Calculated properties

We ran GGA-PBE on orthorhombic PdSn and found that its volume is 20.0 Å³/atom. When it is measured, the volume is 18.74 Å³/atom (diffraction).
We ran r2SCAN+U on Li8Ni19O27 [R3m] and found that its volume is 8.8 Å³/atom.
When Mg9S8F2 [R-3m] is calculated with GGA-PBE, the volume is 16.7 Å³/atom.
We ran r²SCAN on α′-AlH3 and found that its volume is 9.8 Å³/atom. In the lab, AlH3 (Pnnm) shows a volume of 9.52 Å³/atom (293 K, diffraction).
When RbNaBe2O3 [Pna2_1] is calculated with r2SCAN+rVV10, the volume is 13.4 Å³/atom.
When KInSn2S6 [Cmcm] is calculated with r2SCAN+rVV10, the volume is 27.6 Å³/atom.
We ran HSE06 on CsAu2Sb [I41/amd] and found that its volume is 41.5 Å³/atom.
When Tl2Cu3O4 [C2/m] is calculated with r2SCAN+rVV10, the volume is 15.2 Å³/atom.